First-principles data

[PBEsol] HfTiAg₂ [P4mm, No. 99], 1 + 1 superlattice: average volume per atom = 17.8 Å³/atom
[r2SCAN] HfSiC₂ [Pmc2₁, No. 26] (remark: doubtful): formation energy from the elements = -0.31 eV/atom
[r2SCAN] delafossite AgAlO₂ [R3̄m, No. 166]: average volume per atom = 11.0 Å³/atom; vs experiment: AgAlO2 (P63/mmc): volume = 11.09 Å³/atom (diffraction)
[rMS-RPBEl] BaSrC₄ [C2/m, No. 12], 2 + 2 superlattice: direction-averaged hole mass mh (harmonic mean) = 4.569 m_e